Simulation summary

| Crystal | Space group | System | Method | Remark | Result | experiment |
|---|---|---|---|---|---|---|
| Ir$_6$GeAs | R$\bar{3}$m | - | PET-OMat-S (machine-learned potential) | - | formation energy 0.31 eV atom⁻¹ | - |
| YScInN3 | C2/m | - | r²SCAN | - | avg. NN distance at the In site (6 neighbors) 2.355 Å | - |
| Na6O2ClI | P4/mmm | - | GGA-PBE | - | electron effective mass 0.31 m_e | - |
| Ni$_2$SSe | P$\bar{6}$m2 | P = 3 GPa | PET-MAD-S 1.6 (machine-learned potential) | - | volume per atom 13.9 Å^3/atom | - |
| α-Zr | P6$_3$/mmc | (10$\bar{1}$0) biaxial strain, ε = +1.5% | GGA-PBE | doubtful | Fermi velocity averaged over the Fermi surface 2.874 10⁵ m/s; E$_{strain}$ 4.143 meV atom⁻¹ | - |
| MgZn$_5$O$_6$ | C222 | - | r2SCAN+rVV10 | - | electron effective mass 0.22 m_e | - |
| GeSi2O6 | C222 | -0.75% uniaxial strain along [001] | GGA-PBEsol | - | calculated bandgap 4.61 eV | - |
| Sb$_2$Se$_3$ | Pnma | uniaxial [001] strain of -0.5% | PBE+D3(BJ) | - | volume per atom 26.3 Å^3/atom | unstrained Sb2Se3 (Pnma): volume 27.09 Å³/atom (diffraction) |
| LiLa$_4$AuO$_8$ | Cmmm | uniaxial [001] strain of +1.5% | GGA-PBEsol | - | hole effective mass (harmonic mean over directions) 4.152 m_e; E$_{strain}$ 2.390 meV atom⁻¹; uniaxial stress σ (positive in tension) 3.573 GPa | - |
| TaVP$_2$ | C2 | - | r²SCAN | - | shortest Ta–neighbor distance in the first coordination shell 2.466 Å; first-shell Ta bond distance (max.) 2.550 Å | - |
| NbSSe | - | ultrathin sheet | GGA-PBE | without LO-TO splitting | highest-frequency Γ mode without LO–TO splitting 360 cm⁻¹ | - |
| SrTiO$_3$ | Imma | uniaxially strained by -1.5% along [100], zero transverse strain | GGA-PBEsol | - | calculated bandgap 1.97 eV | unstrained SrTiO3 (Pm-3m): band gap 3.22 eV (ellipsometry) |
| InGaSeTe | Ima2 | - | r²SCAN | - | volume per atom 29.1 Å^3/atom | - |
| EuOsC$_2$ | Cmcm | - | PBE+U | - | formation energy 0.12 eV atom⁻¹ | - |
| Li$_2$CeYSe$_4$ | C2/m | - | MACE-MPA-0 (machine-learned potential) | - | arithmetic mean of the Voigt and Reuss shear moduli 15.79 GPa; Young's modulus (Voigt–Reuss–Hill average) 40.07 GPa | - |
| Li2InSi | P63/mmc | at 2 GPa | GGA-PBE | doubtful | electronic density of states near the Fermi level (within about 0.2 eV) 0.464 states/eV per atom | - |
| 2H-SiC | - | (10$\bar{1}$0) in-plane biaxial strain of +1.5%, no out-of-plane cell relaxation | GW (G0W0@PBEsol) | - | calculated lowest direct bandgap 4.902 eV | unstrained SiC (cubic, F-43m): smallest direct gap 6.0 eV (300 K) |
| CsInCl$_2$ | Cmcm | - | GGA-PBE | - | volume per atom 37.9 Å^3/atom | - |
| rock-salt NdSe | Fm-3m | - | GGA-PBE | - | Debye characteristic temperature from elastic data 219.6 K | - |
| ScAlO$_3$ | R3c | uniaxial [0001] strain of -2.4% | GGA-PBEsol | without LO-TO splitting | highest-frequency Γ mode without LO–TO splitting 717 cm⁻¹ | - |
| CoGe2 | Cmce | - | r²SCAN | - | electronic density of states near the Fermi level (within about 0.4 eV) 0.373 states/eV per atom | - |
| ZnSnO$_3$ | R3c | (0001) biaxial strain, ε = +3% | GGA-PBE | doubtful | average ε$_∞$ 5.497; zero-frequency electronic refractive index (directional average) 2.345 | - |
| MoNI | P$\bar{6}$m2 | P = 1.5 GPa | rev-vdW-DF2 | - | calculated bandgap 0.00 eV | - |
| CaPbTe$_2$ | P4/mmm | (001) biaxial strain, ε = +1.6% | PBE0@PBE | - | calculated lowest direct bandgap 2.060 eV | - |